PBE+D3 predicts that Sn_In in α-CuInSe2 (1 of 8 replaced) has a calculated ε(lowest unoccupied) − ε(highest occupied) of 0.000 eV. DFT-r2SCAN gives O_N (site 1 of 3) in ordered Hf0.6Ti0.4N (C2/m) (1 of 15 replaced) (remark: doubtful: it includes the strain energy of another functional's geometry) a substitution energy of -1.27 eV. DFT-PBE predicts that ordered Ta0.5Nb0.5N (Pc) has a longitudinal sound velocity vl (polycrystalline) of 7.519 km/s, a polycrystalline transverse sound velocity of 4.598 km/s and a Debye temperature (elastic) of 680.9 K. PET-OMAD-S (machine-learned potential) gives ordered Ga0.5Al0.5Sb0.5P0.5 (Cm) a cell volume per atom of 24.2 Å³ per atom. PET-MAD-S 1.6+D3(BJ) (machine-learned potential) gives neutral v_S (5-fold site) in a sheet of Bi1 F1 S2 Sr1 (20-atom cell, chemical potentials of the pure elements) a defect formation enthalpy ΔHf of 2.32 eV. DFT-PBE predicts that a (110) slab of zinc-blende Si0.5Ge0.5 (hydrogen-terminated film, 15.7 Å thick) has an EA of 3.57 eV. SevenNet-0 (machine-learned potential) predicts that Mg1 O3 Si1 (C2/m) has a cell volume per atom of 10.4 Å³ per atom. In the lab, Mg1 O3 Si1 (Pbca) shows a volume of 10.41 Å³/atom (diffraction). DFT (LDA) gives Ge_Si in Ta2Si (tantalum silicide) (I4/mcm) (1 of 8 replaced) a substitution energy of 0.74 eV. DFT-PBE gives a (010) slab of NbW4 intermetallic (Fmmm) (9.0 Å thick) a work function φ of 4.31 eV. DFT-PBEsol predicts that the (11-20) surface of Cd3SSeTe (P3m1) (4.3 Å film) has a surface energy γ of 0.25 J m⁻². DFT-r2SCAN gives a (001) slab of baddeleyite-type TaNO (5.1 Å thick) an EA of 4.86 eV. r2SCAN+rVV10 gives a sheet of Mo1 S1 Se1 (Cm) (5-layer) a calculated E_gap of 0.93 eV. Measurements on Mo1 S1 Se1 (P3m1) find a band gap of 1.96 eV (film, 1 layer, 13 K, scanning tunnelling spectroscopy). PW91 gives a sheet of ZrSnSe4 (zirconium tin selenide) (P2/m) (2-layer) a density of electronic states g(E) within roughly 0.2 eV on either side of the Fermi level of 0.233 states/eV per atom. PBE+D3(BJ) predicts that a sheet of HfNbS4 (hafnium niobium sulfide) (P2/m) (2-layer) has a work function φ of 5.40 eV. DFT-PBEsol predicts that TiNiSi2 (titanium nickel silicide) (Pmn21) has a cell length a of 3.785 angstrom, a cell parameter along the b axis of 5.432 angstrom, a c lattice constant of 4.939 angstrom, a ρ_calc of 5.321 g/cm3, a mean nearest-neighbour (NN) spacing of 2.399 angstrom and a minimum nearest-neighbour distance of 2.345 angstrom. DFT-r2SCAN gives neutral v_Sr in SrCu5 intermetallic (P6/mmm) ((0001)-oriented, in-plane biaxial strain of +3%, supercell size 36 atoms) a density of electronic states g(E) within roughly 0.4 eV on either side of the Fermi level of 0.356 states/eV per atom. DFT-PBE gives Ga_Si in C2 Nb1 Si1 (P63mc) (with 12.5% gallium) a density of electronic states g(E) within roughly 0.4 eV on either side of the Fermi level of 0.384 states/eV per atom. MACE-MPA-0 (machine-learned potential) gives ordered Si2.25Ge0.75N4 (P1) an E_form of -0.90 eV per atom. DFT (LDA) gives a (001) slab of orthorhombic YCrO3 (10.4 Å thick) (remark: not the ground state) a net magnetic moment μ of 0.60 μB/atom. DFT-PBEsol predicts that Bi2Se3 (bismuth selenide) (Pnma) has a cell length a of 11.72 angstrom, a cell parameter along the b axis of 4.106 angstrom, a c lattice constant of 11.40 angstrom, a ρ_calc of 7.931 g/cm3, a mean nearest-neighbour (NN) spacing of 2.797 angstrom and a minimum nearest-neighbour distance of 2.746 angstrom. When Bi2Se3 (Pnma) is measured, a = 11.83, b = 4.09, c = 11.62 Å (diffraction, on the paper's own axes). When Bi2Se3 (hexagonal, R-3m) is measured, the density is 7.5 g/cm³ (298 K). DFT-PBEsol gives ordered Na0.5Li0.5VO3 (C2/c) a minimum nearest-neighbour distance of 1.647 angstrom. DFT-r2SCAN gives a (110) slab of ordered Ta0.5Nb0.5C (P4/mmm) (6.6 Å thick) a work function φ of 3.39 eV. DFT-PBE gives neutral W_Ge in ordered W0.5Mo0.5Ge0.5Si1.5 (P4mm) (cell size N_atoms = 24) an average outward relaxation of the first-neighbor shell around the defect of -0.002 angstrom and a maximum displacement of a host atom from its unrelaxed position of 0.029 angstrom. revPBE+D3(BJ) gives Li2Si (lithium silicide) (R-3m) a density of electronic states g(E) within roughly 0.4 eV on either side of the Fermi level of 0.176 states/eV per atom.